Simulation summary

ordered Mg0.8Zn0.2O [I4/mmm] | MACE-MPA-0 (machine-learned potential) | G_VRH: 100.6 GPa | polycrystalline Young's modulus (Hill): 247.6 GPa | C11: 302.5 GPa | C12: 56.23 GPa | C13: 102.4 GPa | C33: 251.3 GPa
YAl5N6 [P2/m] | PET-OMAD-S (machine-learned potential) | average volume per atom: 9.4 Å³ per atom
HfSiS [P4/nmm], biaxial ε∥ = +2%, (001) plane | DFT (PBEsol) | theoretical bandgap: 0.00 eV; vs expt.: unstrained HfSiS (PbFCl-type tetragonal, P4/nmm): band gap 0 eV (metallic, no gap)
PtCuAl4 [I422] | DFT (PBE) | density of electronic states g(E) within roughly 0.2 eV on either side of the Fermi level: 0.386 states/eV per atom